DFT results

We ran r2SCAN meta-GGA on Ti2RhCu2Ge2Si2 in P4/nmm and found that its volume is 14.2 Å³ per atom. We ran r2SCAN meta-GGA on CaVC in Cmme and found that its magnetic moment is 0.00 μB per atom. When hollandite-type manganese dioxide is calculated with HSE06 hybrid DFT, the largest atomic moment is 2.58 μB, the magnetisation is 0.00 T and the lead of parallel spins over the best other order is -24 meV per magnetic atom. Measurements on MnO2 (P42/mnm) find an ordered moment of 2.34 μB (for Mn). We ran r2SCAN meta-GGA on BaCoGaN2 in P2_1/c and found that its volume is 15.6 Å³ per atom. We ran r2SCAN+rVV10 on Ni2SiTe4 in Pm and found that its magnetic moment is 0.00 μB per atom. When Fe3S2I5 in I-4 is calculated with r2SCAN+U+rVV10, the shear modulus is 7 GPa and the Young's modulus is 18 GPa. When NaMn3AlO8 in P2_1 is calculated with HSE06 hybrid DFT, the theoretical least direct gap is 3.43 eV, the density is 4.31 g/cm³ and the energy above competing phases is -20 meV/atom. When YRuVO6 in Pna21 is calculated with r2SCAN meta-GGA, the volume is 11.2 Å³ per atom. We ran r2SCAN meta-GGA on CoMnFeCrN4 in I-4 and found that its density is 5.41 g/cm³, its energy above competing phases is 80 meV/atom, its cohesive energy is 4.75 eV/atom and its states at Fermi level is 0.21 per eV per atom. We ran DFT (PBEsol) on the (100) surface of CoZn in Pnma and found that its surface energy is 1.66 J/m². We ran diffusion Monte Carlo on cohesion (with LDA's fixed nodes) on Be3SiS5 in P6_3mc and found that its cohesive energy by diffusion Monte Carlo is 4.11 eV per atom. We ran r2SCAN+U on the (21-30) surface of Mg2Fe3SbO9 in P63/mcm and found that its surface energy is 1.34 J/m².